DFT results

According to HSE06, cubic BaZrO3 (Pm-3m) (-3% biaxial strain in the (110) plane) has a calculated band gap of 4.58 eV. Measurements on unstrained BaZrO3 (perovskite, Pm-3m) find a band gap of 5.0 eV (powder, optical spectroscopy).

According to SCAN+rVV10, MoS₄Se₄Sn₃ (Pm) (remark: doubtful: it includes the strain energy of another functional's geometry) has a formation energy of -0.40 eV/atom.